DFT results

1. GaS (R$\bar{3}$m), free-standing 2D crystal, 1 ML: r2SCAN+rVV10 calculated minimum direct band gap 3.004 eV [experiment: GaS (3-layer polytype, R-3m): band gap = 2.55 eV (film, room-temperature photoluminescence)]
2. Al$_{2}$CoRh(110) (P4/mmm), thickness t = 10.4 Å: GGA-PBE vacuum work function 4.85 eV
3. zinc-blende Si$_{0.5}$Ge$_{0.5}$(110), H-terminated 5.9 Å slab: r2SCAN meta-GGA E$_{vac}$ − E$_{VBM}$ 4.84 eV
4. ordered Ge$_{0.5}$Si$_{0.5}$O$_{2}$(100) (Cmmm), thickness t = 12.3 Å: HSE06@PBE calculated E$_{gap}$ 4.46 eV
5. Hf2AlTiC4 (Pmmm), neutral Hf-on-Ti antisite, 32-atom cell: DFT-LDA mean outward relaxation of the nearest neighbours around the defect 0.058 angstrom, maximum change in position of a host atom 0.065 angstrom
6. anatase-type O$_{2}$Sn(110), thickness t = 4.3 Å: rigid-ion Morse (force field) E$_{surf}$ 2.42 J m⁻²
7. ordered W$_{0.5}$Mo$_{0.5}$Se$_{2}$ (Pmma), free-standing 2D crystal, 1 ML: r2SCAN meta-GGA calculated E$_{gap}$ 1.65 eV [experiment: W0.5Mo0.5Se2 (monolayer, P63/mmc): optical gap = 1.65 eV (monolayer, 12 K, photoluminescence)]
8. trigonal F$_{6}$Li$_{2}$Zr(10$\bar{1}$0), thickness t = 8.6 Å: GGA-PBEsol E$_{vac}$ − E$_{VBM}$ 8.80 eV
9. AgAl$_{2}$Cu(100) (Imm2), thickness t = 4.4 Å: GGA-PBE average nearest-neighbor distance ⟨d$_{NN}$⟩ 2.554 angstrom, slab thickness d between the centres of the outermost atoms 2.932 angstrom, minimum atomic pair distance r$_{min}$ 2.432 angstrom
10. B$_{2}$CTe (P3m1), free-standing 2D crystal, 1 ML: rev-vdW-DF2 formation energy from the elements 0.85 eV atom⁻¹
11. HfN$_{4}$Sc$_{3}$ (Pm$\bar{3}$m): DFT-LDA DOS within ~0.4 eV of E$_{F}$ 0.153 states/eV per atom
12. InSSe$_{3}$Zn$_{3}$ (P4/mmm): GGA-PBEsol formation energy from the elements -0.44 eV atom⁻¹
13. Ge3Si3N8 (Pm), neutral Ge-on-Si antisite (site 1 of 3), 28-atom cell: GGA-PBEsol mean outward relaxation of the nearest neighbours around the defect 0.075 angstrom, maximum change in position of a host atom 0.082 angstrom
14. AlSc$_{3}$, slab model of the (111) surface, thickness ~10 Å, Ni replacing the outermost Sc atoms: DFT-LDA vacuum work function 4.50 eV
15. Pb$_{6}$S$_{5}$Se (C2/m): PET-OMat-S (machine-learned potential) G$_{Hill}$ 25.31 GPa, Hill-averaged Young's modulus 64.73 GPa
16. ordered Ge$_{0.75}$Sn$_{0.25}$ (P3m1), Ga at the Ge position (GaGe) (next to 1 Ge and 3 Sn), 1 out of 27: BLYP (remark: doubtful: it includes the strain energy of another functional's geometry) energy of substitution -0.05 eV